Simulation summary

Compound & Symmetry & Method & Computed band gap E_g [eV] & experimental value \\
\hline
Li4FeH6 & R-3c & r2SCAN+rVV10 & 2.01 & - \\
ordered Ga0.5Al1.5O3 & R3 & DD-r2SCANH with spin-orbit coupling & 8.65 & Ga0.5Al1.5O3 (alloy, R-3c): band gap 7.88 eV (film, XPS energy-loss onset) \\
Cd3Ga2As2Se2S & Pmn21 & DD-r2SCANH with spin-orbit coupling & 1.19 & - \\
FeBe3B2 & Imm2 & r2SCAN & 0.67 & - \\